When InGa<sub>3</sub>N<sub>4</sub> [Pmn2<sub>1</sub>] is calculated with r²SCAN+rVV10, the magnetic moment per atom is 0.0 Bohr magnetons per atom.
When CdGe<sub>2</sub>O<sub>5</sub> [P-1] is calculated with r2SCAN, the ΔE<sub>f</sub> is -1.7 eV atom⁻¹.
When NaHf4N5 [Immm] is calculated with r2SCAN, the volume is 12 A^3/atom.
When Zr<sub>3</sub>SnO<sub>8</sub> [P-43m] is calculated with r2SCAN, the degree of elongation of the equilibrium particle shape is 1, the equilibrium crystal shape (ECS) flatness is 1, the Wulff area fraction of the main facet family is 57 %, the Wulff-shape surface energy Σγ_hkl A<sub>hkl</sub>/ΣA_hkl is 1.35 J/m2, the formation energy E<sub>f</sub> of 5 nm NPs is -3.105 eV atom⁻¹ and the sphericity of the equilibrium crystal shape is 0.944.
When Ag<sub>2</sub>SiSe<sub>2</sub>S [Cmc2<sub>1</sub>] is calculated with HSE06, the calculated minimum direct energy gap is 2.28 eV.
We ran r2SCAN on Cd<sub>2</sub>OS [I-42d] and found that its B<sub>0</sub> is 81 GPa.
When Cu<sub>2</sub>ZnSiSe<sub>2</sub>S<sub>2</sub> [C2] is calculated with r²SCAN+rVV10, the crystallographic density D<sub>x</sub> is 4.79 g cm⁻³, the E<sub>hull</sub> (compound itself excluded from the hull) is 10 meV per atom and the cohesion energy is 3.86 eV atom⁻¹.
We ran r2SCAN on HfPtSi(210) [Pnma] and found that its work function φ is 4.4 eV.
We ran RPBE on low-pressure magnesium boron nitride (compare: mixture) and found that its volume calculated with the RPBE functional is 13.04 A^3/atom and its RPBE formation energy is -0.743 eV atom⁻¹. As measured, it has a volume of 12.46 Å³/atom (diffraction).
We ran r²SCAN+D4 on Ge<sub>5</sub>Te<sub>6</sub> [R-3m] and found that its volume is 28 A^3/atom.
When Li9SrPd3 [C2/m] is calculated with r²SCAN+rVV10, the volume is 18 A^3/atom.
We ran a search for surface states (r²SCAN) on Cu<sub>2</sub>B<sub>2</sub>SeS<sub>3</sub> [C2] (remark: may differ on a face or cut of like energy) and found that its surface band gap (semilocal DFT) is 1.44 eV.
We ran r2SCAN on La3Os2O10 [C2/m] and found that its crystallographic density D<sub>x</sub> is 8.04 g cm⁻³, its E<sub>hull</sub> (compound itself excluded from the hull) is -32 meV per atom and its cohesion energy is 6.30 eV atom⁻¹.
We ran r2SCAN on MnPt<sub>6</sub>Zn<sub>5</sub>(021) [Cmmm] and found that its surface formation energy is 1.8 J/m2.
When CsAg<sub>3</sub>Se<sub>2</sub> [C2/m] is calculated with DD-r²SCANH with spin-orbit coupling, the DD-r2SCANH minimum direct gap minus fundamental gap is 0.00 eV.
We ran r²SCAN+rVV10 on Sr<sub>3</sub>Nb<sub>4</sub>O<sub>12</sub> [Im-3] and found that its magnetic moment per atom is 0.0 Bohr magnetons per atom.
When Ta3AlB8 [P6/mmm] is calculated with r2SCAN, the B<sub>0</sub> is 265 GPa.
When a neutral indium monovacancy (V<sub>In</sub>) in SrPtIn<sub>2</sub> [Cmcm] (in the indium-rich limit) is calculated with r2SCAN, the energy of formation is 1.6 eV.
When RbNa5Bi2 [Immm] is calculated with r²SCAN+rVV10, the crystallographic density D<sub>x</sub> is 3.34 g cm⁻³, the E<sub>hull</sub> (compound itself excluded from the hull) is 61 meV per atom, the cohesion energy is 1.89 eV atom⁻¹ and the density of states at the Fermi level is 0.01 per eV per atom.
We ran r2SCAN on TmCoB [P4/nmm] and found that its modulus of elasticity in shear is 76 GPa and its elastic modulus (E) is 181 GPa.
We ran r2SCAN on NiRhBe<sub>2</sub>(110) [Fm-3m] (spin-restricted) and found that its surface formation energy is 2.6 J/m2.
When the (301) surface of umangite (Cu<sub>3</sub>Se<sub>2</sub>) is calculated with r2SCAN, the surface formation energy is 0.4 J/m2.
We ran r²SCAN with the RPA's correction on a neutral oxygen monovacancy (V<sub>O</sub>) in calcite-type indium borate and found that its RPA-corrected oxygen vacancy formation energy is 6.10 eV.
We ran r2SCAN on Cu<sub>2</sub>GaAlO<sub>4</sub> [P2/m] and found that its calculated minimum direct energy gap is 1.81 eV and its calculated E<sub>g</sub>^SOC is 1.78 eV. When CuAl0.5Ga0.5O2 (alloy, R-3m) is measured, the band gap is 2.84 eV (optical absorption).